First-principles data

r²SCAN+D3 predicts that europium(III) phosphate (P21/c, monoclinic) has an elastic stiffness c33 of 204 GPa, an elastic stiffness c44 of 55.5 GPa and an elastic stiffness c66 of 53.3 GPa.
revPBE+D3 predicts that lanthanum orthophosphate (P21/c, monoclinic) has an elastic stiffness c33 of 172 GPa, an elastic stiffness c44 of 45.1 GPa and an elastic stiffness c66 of 44.0 GPa.
r²SCAN+rVV10 gives EuO (Fm-3m) an elastic stiffness c33 of 232 GPa, an elastic stiffness c44 of 55.2 GPa and an elastic stiffness c66 of 55.2 GPa. As measured, EuO (Fm-3m) has a C44 of 54 GPa (ultrasonic velocity).
HSE06+D3 gives IrNb (P4/mmm, tetragonal) an elastic stiffness c33 of 563 GPa, an elastic stiffness c44 of 162 GPa and an elastic stiffness c66 of 55.2 GPa.